First-principles data

| Compound | Space group | System | Method | Remark | Result | observed |
|---|---|---|---|---|---|---|
| Ti2Sn2S5Te3 | Pm | - | PBE+D3(BJ) | - | E<sub>form</sub> -0.69 eV per atom | - |
| trigonal Zn<sub>2</sub>SSe | P3m1, #156 | - | r2SCAN | - | hole effective mass m<sub>h</sub>* harmonically averaged over directions 0.430 m_0 | - |
| monoclinic ZrTi<sub>3</sub>Si<sub>4</sub> | Pm, #6 | - | PBE | - | E<sub>form</sub> -0.79 eV per atom | - |
| monoclinic selenium | P2<sub>1</sub>/c, #14 | -0.5% biaxial strain in the (001) plane | rev-vdW-DF2 | - | average volume per atom 29.3 Å3/atom | unstrained Se (P21/c): volume 28.47 Å³/atom (173 K, diffraction) |
| orthorhombic V<sub>2</sub>Si<sub>3</sub>Ge | Amm2, #38 | on the lattice of W2Si3Ge | AM05 | - | mean density of states in a window of roughly ±0.2 eV centred on E<sub>F</sub> 0.442 states/eV per atom | - |
| monoclinic Y<sub>4</sub>AsO<sub>4</sub>Cl | P2/m, #10 | +1% uniaxial strain along [010], other dimensions held | PBE | - | electron band mass 0.71 m_0 | - |
| PbTiO2Se | Pmm2 | - | rev-vdW-DF2 | - | volumetric mass density 6.754 g/cc; ⟨d<sub>NN</sub>⟩ 2.162 Å; cell length a 3.711 Å; lattice constant b 5.082 Å; unit-cell edge length c 4.771 Å; average nearest-neighbor distance at the 4-coordinate Se site 2.713 Å | - |
| trigonal PtZnGe<sub>2</sub> | P-3m1, #164 | - | r2SCAN | - | mean density of states in a window of roughly ±0.2 eV centred on E<sub>F</sub> 0.408 states/eV per atom; average electron speed at the Fermi level 7.979 10⁵ m/s | - |
| tetragonal SnCdS<sub>2</sub> | P4/mmm, #123 | +3% uniaxial strain along [100] | PET-OMAD-S (machine-learned potential) | without LO-TO splitting | highest Γ-point phonon frequency 202 cm^-1 | - |
| hexagonal Li<sub>9</sub>Tb<sub>2</sub>Co<sub>3</sub>As<sub>7</sub> | P-6, #174 | - | PBE | - | average volume per atom 15.4 Å3/atom | - |
| Pb2TeS | R-3m | - | PET-OMat-S (machine-learned potential) | - | E<sub>form</sub> -0.46 eV per atom | - |
| B31 nickel monosilicide | - | +1.2% biaxial strain in the (001) plane | PBEsol | - | average volume per atom 11.9 Å3/atom | unstrained NiSi (Pnma): volume 12.09 Å³/atom (diffraction) |